Computed values

According to LAK, ordered MoSe1.5Te0.5 (space group P3m1) has a calculated lowest direct bandgap of 1.014 eV. In the lab, MoSe1.5Te0.5 (alloy, P63/mmc) shows an optical gap of 1.42 eV (1 layer, photoluminescence peak).

According to M06-SX, GaAlBSb3 (space group Cm) has a calculated lowest direct bandgap of 1.094 eV.

According to HSE, In2Ga3P4As (space group Cm) (at 4 GPa) has a calculated lowest direct bandgap of 2.028 eV.

According to GW (G0W0@r2SCAN), PtSeO4 (space group Cmcm) (on the lattice of NiSeO4) has a calculated lowest direct bandgap of 1.686 eV.

At the HSE level, ordered In0.25Ga0.75As0.25Sb0.75 (space group Pmm2) (on the lattice of InAl3AsSb3) shows a calculated lowest direct bandgap of 0.434 eV.

At the r2SCAN+D3(BJ) level, Ba2Ag2Te2Se (space group C2/m) shows a calculated lowest direct bandgap of 1.571 eV.

According to SCAN, LuAgS2 (space group I41md) (at 6 GPa) has a calculated lowest direct bandgap of 2.844 eV.

According to DD-RSH-CAM, C2N2Te3 (space group Pnma) (at 1 GPa) has a calculated lowest direct bandgap of 2.742 eV.